{"compound": "Ag3Cu3Sn2", "space_group": "Pmm2", "system": "+0.75% biaxial strain in the (001) plane", "method": "PBEsol", "volume [Å³/atom]": 16}
{"compound": "GaP", "space_group": "R-3m", "system": "+1.2% biaxial strain in the (0001) plane", "method": "PBEsol", "volume [Å³/atom]": 21, "experimental value": "unstrained GaP (F-43m): volume 20.24 Å³/atom (diffraction)"}
{"compound": "Zn3HgSe2Te2", "space_group": "Pm, No. 6", "method": "PBEsol", "volume [Å³/atom]": 26}
{"compound": "Cs2Ge2Cl3Br3", "space_group": "Cm, No. 8", "system": "external pressure of 2 GPa", "method": "PET-OMat-S (machine-learned potential)", "volume [Å³/atom]": 32}
{"compound": "MoWS2Se2", "space_group": "P-6m2, No. 187", "system": "(0001) in-plane biaxial strain of +1%", "method": "GFN1-xTB (tight binding)", "remark": "doubtful: it relaxed to a cell whose proportions differ from the given one's by over 8%", "volume [Å³/atom]": 18}
{"compound": "Ga6N5P", "space_group": "Cm, No. 8", "system": "(001) in-plane biaxial strain of +3%", "method": "PET-MAD-S 1.6 (machine-learned potential)", "volume [Å³/atom]": 13}
{"compound": "Ni2Cu3Al3", "space_group": "C2/m", "system": "+1.5% biaxial strain in the (010) plane", "method": "PBEsol", "volume [Å³/atom]": 12}
{"compound": "ordered Ge0.5Si0.5O2", "space_group": "I4_1md, No. 109", "system": "+1.5% strain applied along the [001] axis", "method": "rigid-ion Morse (force field)", "volume [Å³/atom]": 9}
{"compound": "Pb5Ge2Si5", "space_group": "Pmm2, No. 25", "method": "PBEsol", "volume [Å³/atom]": 28}
{"compound": "Fe3Co2Ni7", "space_group": "Amm2", "system": "-1% uniaxial strain along [001]", "method": "PBEsol", "volume [Å³/atom]": 11}
{"compound": "In2AlP2Sb", "space_group": "I-4m2", "system": "+0.75% biaxial strain in the (001) plane", "method": "PBE", "volume [Å³/atom]": 27}
{"compound": "Sn2Ag", "space_group": "I4/mmm, No. 139", "method": "TPSS", "volume [Å³/atom]": 23}
{"compound": "HfO2", "space_group": "P42/nmc", "system": "at 5 GPa", "method": "r2SCAN", "volume [Å³/atom]": 11, "experimental value": "HfO2 (P21/c) at ambient pressure: volume 11.53 Å³/atom (diffraction)"}
{"compound": "B1 RbF", "system": "(110) in-plane biaxial strain of -3%", "method": "PBE+D4", "volume [Å³/atom]": 23, "experimental value": "unstrained RbF (Fm-3m): volume 22.43 Å³/atom (diffraction)"}
{"compound": "MgCd2SeTe2", "space_group": "Cm", "system": "+3% uniaxial strain along [010]", "method": "PBEsol", "volume [Å³/atom]": 32}
{"compound": "Ga4YBN6", "space_group": "P3m1, No. 156", "method": "PET-MAD-S 1.6 (machine-learned potential)", "volume [Å³/atom]": 11}
{"compound": "Pd4S", "space_group": "P-42_1c, No. 114", "method": "r2SCAN", "volume [Å³/atom]": 15}
{"compound": "zinc-blende GaAs", "space_group": "F-43m", "method": "PBEsol+D3", "volume [Å³/atom]": 23, "experimental value": "volume 22.59 Å³/atom (diffraction)"}
{"compound": "InCuNi2", "space_group": "F-43m, No. 216", "method": "LDA", "volume [Å³/atom]": 12}
{"compound": "YIn2AlN4", "space_group": "P2/m", "method": "r2SCAN+rVV10", "volume [Å³/atom]": 12}
{"compound": "OsCaS3", "space_group": "Pm-3m, No. 221", "method": "MACE-MPA-0 (machine-learned potential)", "volume [Å³/atom]": 21}
{"compound": "Al4Ga4N7P", "space_group": "Cm, No. 8", "system": "(010) in-plane biaxial strain of -1.2%", "method": "PBEsol", "volume [Å³/atom]": 12}
{"compound": "Cu2InGaO4", "space_group": "P-3m1", "method": "r2SCAN", "volume [Å³/atom]": 12}
{"compound": "gamma′-AlNi3", "space_group": "Pm-3m, No. 221", "system": "external pressure of 16 GPa", "method": "PBE", "volume [Å³/atom]": 11}